| Compound | Space group | System | Method | Result | lab value |
|---|---|---|---|---|---|
| SnPbGe3Si3 | Pm, #6 | -1.6% biaxial strain in the (001) plane | DFT-PBEsol | lattice parameter a 7.054 Å; length of lattice vector b 4.069 Å; lattice parameter c 7.209 Å; D_calc 5.348 g/cm³; nearest-neighbor distance averaged over all atoms 2.465 Å; shortest Ge–X distance (X in the first shell) 2.406 Å | - |
| PdNi2InSb | P3m1 | at 2.5 GPa | DFT (r2SCAN) | lattice parameter a 4.177 Å; lattice parameter c 5.315 Å; D_calc 9.518 g/cm³; nearest-neighbor distance averaged over all atoms 2.546 Å; shortest Sb–X distance (X in the first shell) 2.421 Å; maximum first-shell bond length around antimony 2.884 Å | - |
| Cs2ScAlTe4 | C2, #5 | - | DFT (r2SCAN) | lattice parameter a 8.455 Å; length of lattice vector b 13.62 Å; lattice parameter c 6.628 Å; D_calc 4.016 g/cm³; nearest-neighbor distance averaged over all atoms 2.996 Å; interaxial angle β in the conventional cell 113.2 deg | - |
| beryllium monoxide | F-43m, #216 | - | DFT (r2SCAN) | lattice parameter a 3.801 Å; D_calc 3.024 g/cm³; nearest-neighbor distance averaged over all atoms 1.646 Å; average distance d_avg from O to the 4 nearest atoms 1.646 Å | BeO (α, P63mc): density = 3.01 g/cm³ |
| beta-krypton(II) fluoride | P4_2/mnm, #136 | - | r2SCAN+rVV10 | lattice parameter a 4.480 Å; lattice parameter c 5.733 Å; D_calc 3.515 g/cm³; nearest-neighbor distance averaged over all atoms 1.900 Å | a = 4.585, c = 5.827 Å (193 K); KrF2 (tetragonal): density = 3.24 g/cm³ (298 K) |
| SrAgBr6 | P-1 | - | DFT-PBEsol | lattice parameter a 4.662 Å; length of lattice vector b 7.552 Å; lattice parameter c 7.860 Å; D_calc 4.080 g/cm³; nearest-neighbor distance averaged over all atoms 2.611 Å; mean nearest-neighbour distance of Br 2.542 Å | - |
| IrAg2CuAl4 | P3m1, #156 | +0.8% uniaxial strain along [11-20] | DFT (r2SCAN) | lattice parameter a 4.219 Å; lattice parameter c 8.122 Å; D_calc 7.641 g/cm³; nearest-neighbor distance averaged over all atoms 2.544 Å; shortest Cu–X distance (X in the first shell) 2.438 Å; maximum first-shell bond length around copper 2.908 Å | - |
| RbKBaSrI6 | R3, #146 | - | DFT (r2SCAN) | lattice parameter a 8.877 Å; lattice parameter c 22.81 Å; D_calc 3.555 g/cm³; nearest-neighbor distance averaged over all atoms 3.369 Å | - |
| Sr2Cu2Zn | Immm, #71 | - | DFT (r2SCAN) | lattice parameter a 4.242 Å; length of lattice vector b 6.116 Å; lattice parameter c 9.543 Å; D_calc 4.932 g/cm³; nearest-neighbor distance averaged over all atoms 2.775 Å | - |
| In2PbGeTe2 | Cm | +1% biaxial strain in the (001) plane | rVV10 | lattice parameter a 7.870 Å; length of lattice vector b 4.542 Å; lattice parameter c 12.62 Å; D_calc 5.754 g/cm³; nearest-neighbor distance averaged over all atoms 2.825 Å; shortest Ge–X distance (X in the first shell) 2.682 Å | - |
| fluorite-type PtAl2 | Fm-3m | - | DFT (r2SCAN) | lattice parameter a 5.902 Å; D_calc 8.046 g/cm³; nearest-neighbor distance averaged over all atoms 2.556 Å; average distance d_avg from Pt to the 8 nearest atoms 2.556 Å | a = 5.92 Å (cF12), density = 7.963 g/cm³ (X-ray) |
| hcp gold | - | - | DFT-PBEsol | lattice parameter a 2.860 Å; lattice parameter c 4.805 Å; D_calc 19.22 g/cm³; nearest-neighbor distance averaged over all atoms 2.860 Å | a = 2.9, c = 4.88 Å (diffraction); Au (native gold, Fm-3m): density = 19.3 g/cm³ |